formula	symmetry	functional	incompressibility [GPa]	observed
NaCa6Ni3O12	R32	r2SCAN	129	-
α-tristrontium phosphate	R-3m, No. 166	r2SCAN	96	bulk modulus 89.5 GPa (powder, room-temperature synchrotron XRD in multianvil press to 20 GPa)
rhombohedral TiVN2	R-3m, No. 166	r2SCAN	270	-
HfVMnC	I4mm	r2SCAN	151	-
tetragonal KMn2P2	I4/mmm, No. 139	r2SCAN	31	-
MgAl2Se4	Pnma	r²SCAN+rVV10	60	-
rhombohedral BiAlO3	R3c	r2SCAN	133	-
orthorhombic Na7AgPd4Te8	Pmn21, No. 31	r2SCAN	30	-
Cr2Mo2N3	P-3m1	r2SCAN	289	-
orthorhombic CuInO3	Pnma, No. 62	r²SCAN+U	190	-
MnZrO3	Pnma	r²SCAN+U	174	-
tetragonal Sr4Ca2PbSnO2	P4/mmm, No. 123	r2SCAN	51	-
MgV2O4	I41/a	r²SCAN+U	177	-
cubic KCo3Ru4O12	Im-3, No. 204	r2SCAN	233	-
orthorhombic NaCdBi	Pnma, No. 62	r2SCAN	30	-
orthorhombic Tc9Ge	Amm2, No. 38	r2SCAN	303	-